Computed values

Ge2 In1 S5 Sb1 (R3m)
functional: r2SCAN+rVV10
density: 4.442 g/cm³
mean distance to the nearest neighbour: 2.561 Å
lattice constant a: 3.778 Å
lattice constant c: 49.17 Å
mean distance from the S site to its first shell of neighbours: 2.728 Å

Ta3SbS10 (P4mm)
functional: PBEsol
density: 3.127 g/cm³
mean distance to the nearest neighbour: 2.316 Å
lattice constant a: 6.374 Å
lattice constant c: 12.88 Å
mean distance from the S site to its 2 nearest neighbours: 2.412 Å

H2 O6 Sn1 W1 (R-3)
functional: PBEsol
density: 7.474 g/cm³
mean distance to the nearest neighbour: 1.551 Å
lattice constant a: 4.659 Å
lattice constant c: 14.20 Å
mean distance from the Sn site to its 6 nearest neighbours: 2.080 Å

Nb1 S4 Ti1 (P-4m2)
functional: PBE
density: 3.995 g/cm³
mean distance to the nearest neighbour: 2.446 Å
lattice constant a: 4.241 Å
lattice constant c: 6.217 Å
mean distance from the S site to its 2 nearest neighbours: 2.446 Å

Ca2 O6 Ru1 Sn1 (I4/m)
functional: PBE
remark: not the ground state
density: 5.268 g/cm³
mean distance to the nearest neighbour: 2.096 Å
lattice constant a: 5.565 Å
lattice constant c: 8.060 Å
mean distance from the Ca site to its 8 nearest neighbours: 2.614 Å

S3 Se2 Sn6 Te1 (P2/m)
functional: PBEsol
density: 5.848 g/cm³
mean distance to the nearest neighbour: 2.933 Å
lattice constant a: 7.242 Å
lattice constant b: 4.185 Å
lattice constant c: 10.25 Å
β of the conventional cell: 90.14 °

ordered Na0.25Rb0.75H (Pmmm)
functional: r2SCAN
density: 2.468 g/cm³
mean distance to the nearest neighbour: 2.771 Å
lattice constant a: 3.984 Å
lattice constant b: 5.820 Å
lattice constant c: 8.226 Å
mean distance from the Rb site to its 6 nearest neighbours: 2.930 Å

Al11 Cd1 (Amm2)
functional: PBEsol
density: 3.374 g/cm³
mean distance to the nearest neighbour: 2.819 Å
lattice constant a: 9.509 Å
lattice constant b: 2.859 Å
lattice constant c: 14.81 Å
mean distance from the Cd site to its 12 nearest neighbours: 2.921 Å

CsCl-type MnPd
functional: PBE
density: 8.938 g/cm³
mean distance to the nearest neighbour: 2.690 Å
lattice constant a: 3.106 Å
mean distance from the Pd site to its 8 nearest neighbours: 2.690 Å
expt.: a = 3.15 Å (diffraction)

Al1 W1 (P-6m2)
functional: PBE
density: 11.18 g/cm³
mean distance to the nearest neighbour: 2.768 Å
lattice constant a: 2.851 Å
lattice constant c: 4.450 Å
mean distance from the W site to its 12 nearest neighbours: 2.809 Å

Al1 Ga1 O3 (R32)
functional: LDA
density: 5.387 g/cm³
mean distance to the nearest neighbour: 1.883 Å
lattice constant a: 4.854 Å
lattice constant c: 13.12 Å
mean distance from the Ga site to its 6 nearest neighbours: 1.981 Å

B20 CoGe
functional: r2SCAN
density: 8.777 g/cm³
mean distance to the nearest neighbour: 2.372 Å
lattice constant a: 4.635 Å
mean distance from the Ge site to its 13 nearest neighbours: 2.666 Å
expt.: a = 4.631 Å (cubic B20 (FeSi type), powder, earlier published value); CoGe (Ni3Sn4 type, C2/m): density 8.24 g/cm³ (pycnometric)

zinc blende Si0.5Ge0.5 (F-43m)
functional: PBE
density: 3.784 g/cm³
mean distance to the nearest neighbour: 2.430 Å
lattice constant a: 5.612 Å
shortest distance from Si to another atom: 2.430 Å

Hg2 O1 (Pn-3m)
functional: PBE
density: 9.471 g/cm³
mean distance to the nearest neighbour: 2.282 Å
lattice constant a: 5.269 Å
mean distance from the Hg site to its 2 nearest neighbours: 2.282 Å

C14 Laves phase TiCr2
functional: PBEsol
density: 6.471 g/cm³
mean distance to the nearest neighbour: 2.503 Å
lattice constant a: 4.826 Å
lattice constant c: 7.729 Å
mean distance from the Cr site to its 6 nearest neighbours: 2.405 Å
expt.: a = 4.932 Å (hexagonal)

Nb1 O6 Sr2 Zr1 (P4/mmm), initial symmetry P4mm
functional: PBE
density: 5.408 g/cm³
mean distance to the nearest neighbour: 2.213 Å
lattice constant a: 4.120 Å
lattice constant c: 8.239 Å
shortest distance from Nb to another atom: 2.014 Å